First-principles data

cubic cesium lead bromide, +2% uniaxial strain parallel to [110]
functional: PBEsol
remark: without LO-TO splitting
highest-frequency Γ mode without LO–TO splitting: 94 cm-1

AuZn2 (I4/mmm, no. 139), +0.75% uniaxial strain parallel to [110]
functional: PBEsol
remark: without LO-TO splitting
highest-frequency Γ mode without LO–TO splitting: 178 cm-1

hexagonal nickel(II) sulfide, (0001)-plane biaxial strain: +3.6%, cell clamped out of plane
functional: r2SCAN
remark: without LO-TO splitting
highest-frequency Γ mode without LO–TO splitting: 265 cm-1
experiment: unstrained NiS (R3m): highest zone-centre phonon 370 cm⁻¹ (Raman)

SrCaCo2O5 (Pmmm, no. 47)
functional: MACE-MPA-0 (machine-learned potential)
remark: without LO-TO splitting
highest-frequency Γ mode without LO–TO splitting: 549 cm-1

TiRu2NbO8 (Cmmm, no. 65)
functional: PET-OMat-S (machine-learned potential)
remark: without LO-TO splitting
highest-frequency Γ mode without LO–TO splitting: 704 cm-1

LaY3Pt4Bi4 (Cm, no. 8)
functional: PET-OMAD-S (machine-learned potential)
remark: without LO-TO splitting
highest-frequency Γ mode without LO–TO splitting: 174 cm-1

SrAl4 (I4/mmm), +1.6% biaxial strain in the (100) plane, other dimensions held
functional: LDA
remark: without LO-TO splitting
highest-frequency Γ mode without LO–TO splitting: 364 cm-1

ordered Cd0.25Hg0.75Se (P-43m, no. 215)
functional: PET-MAD-S 1.6 (machine-learned potential)
remark: without LO-TO splitting
highest-frequency Γ mode without LO–TO splitting: 172 cm-1

Y2GaP3 (P-6m2, no. 187)
functional: PET-OMat-S (machine-learned potential)
remark: without LO-TO splitting
highest-frequency Γ mode without LO–TO splitting: 287 cm-1

ordered W0.5Mo0.5 (Cmmm, no. 65), (010) plane strained biaxially by -0.75%
functional: EAM (force field)
remark: without LO-TO splitting
highest-frequency Γ mode without LO–TO splitting: 275 cm-1

ordered AlP0.8As0.2 (Imm2, no. 44)
functional: PBEsol
remark: without LO-TO splitting
highest-frequency Γ mode without LO–TO splitting: 442 cm-1

gamma-molybdenum monocarbide (P-6m2, no. 187), applied [1-100]–[11-20] shear of +2.25%
functional: PBE
remark: without LO-TO splitting
highest-frequency Γ mode without LO–TO splitting: 593 cm-1

B2 GaCo (Pm-3m)
functional: PBE
remark: without LO-TO splitting
highest-frequency Γ mode without LO–TO splitting: 229 cm-1

PbSrRu2O6 (Imm2, no. 44)
functional: SevenNet-l3i5 (machine-learned potential)
remark: without LO-TO splitting
highest-frequency Γ mode without LO–TO splitting: 545 cm-1

B1 lanthanum antimonide
functional: PET-OMat-S (machine-learned potential)
remark: without LO-TO splitting
highest-frequency Γ mode without LO–TO splitting: 108 cm-1

MgCdF4 (Cmmm), +1.5% biaxial strain in the (010) plane
functional: PBEsol
remark: without LO-TO splitting
highest-frequency Γ mode without LO–TO splitting: 471 cm-1

CdZn2In2O6 (R3m, no. 160)
functional: SevenNet-0 (machine-learned potential)
remark: without LO-TO splitting
highest-frequency Γ mode without LO–TO splitting: 613 cm-1

trigonal tellurium, (0001) plane strained biaxially by +1.5%
functional: LDA
remark: without LO-TO splitting
highest-frequency Γ mode without LO–TO splitting: 126 cm-1
experiment: unstrained Te (trigonal, P3121): highest zone-centre phonon 140 cm⁻¹ (300 K, Raman scattering)

TiGeO4 (F-43m, no. 216), under an applied pressure of 6 GPa
functional: rigid-ion Morse (force field)
remark: without LO-TO splitting
highest-frequency Γ mode without LO–TO splitting: 1131 cm-1

BaLuAl4Ge4 (P2/m, no. 10)
functional: SevenNet-0 (machine-learned potential)
remark: without LO-TO splitting
highest-frequency Γ mode without LO–TO splitting: 280 cm-1

Cd2SbCl (R-3m)
functional: PET-OMAD-S (machine-learned potential)
remark: without LO-TO splitting
highest-frequency Γ mode without LO–TO splitting: 135 cm-1

HgSO4 (mercuric sulfate) (F-43m, no. 216)
functional: MACE-MPA-0 (machine-learned potential)
remark: without LO-TO splitting
highest-frequency Γ mode without LO–TO splitting: 1044 cm-1

PdAu (R-3m), +1.6% biaxial strain in the (0001) plane
functional: EAM (force field)
remark: without LO-TO splitting
highest-frequency Γ mode without LO–TO splitting: 171 cm-1

Ti3AlN (Pm-3m, no. 221), under an applied pressure of 6 GPa
functional: LDA
remark: without LO-TO splitting
highest-frequency Γ mode without LO–TO splitting: 710 cm-1

LaYO3 (P-3m1), -0.5% biaxial strain in the (10-10) plane
functional: PBEsol
remark: without LO-TO splitting
highest-frequency Γ mode without LO–TO splitting: 546 cm-1

TaRuCoTi (P4mm, no. 99)
functional: PET-OMat-S (machine-learned potential)
remark: without LO-TO splitting
highest-frequency Γ mode without LO–TO splitting: 282 cm-1

sinoite (disilicon dinitride oxide), +1% uniaxial strain parallel to [001]
functional: PBEsol
remark: without LO-TO splitting
highest-frequency Γ mode without LO–TO splitting: 1060 cm-1

SiGe (Pmma), at 6 GPa
functional: PBEsol
remark: without LO-TO splitting
highest-frequency Γ mode without LO–TO splitting: 519 cm-1
experiment: Si0.5Ge0.5 (diamond-type random alloy, Fd-3m): highest zone-centre phonon 490 cm⁻¹ (film, 300 K, Raman scattering)

NbPt2 (Immm, no. 71)
functional: PBEsol
remark: without LO-TO splitting
highest-frequency Γ mode without LO–TO splitting: 199 cm-1

TaGe (F-43m, no. 216)
functional: PBEsol
remark: without LO-TO splitting
highest-frequency Γ mode without LO–TO splitting: 243 cm-1

h-boron nitride (P6_3/mmc, no. 194), (0001) plane strained biaxially by +2%
functional: GFN1-xTB (tight binding)
remark: without LO-TO splitting
highest-frequency Γ mode without LO–TO splitting: 1140 cm-1
experiment: unstrained BN (hexagonal, AA' stacking, P63/mmc): highest zone-centre phonon 1367 cm⁻¹ (infrared spectroscopy)

gamma-CuBr (F-43m), +1.6% uniaxial strain along [110]
functional: PET-MAD-S 1.6 (machine-learned potential)
remark: without LO-TO splitting
highest-frequency Γ mode without LO–TO splitting: 137 cm-1
experiment: unstrained CuBr (F-43m): highest zone-centre phonon 138 cm⁻¹ (single crystal, 80 K, Raman)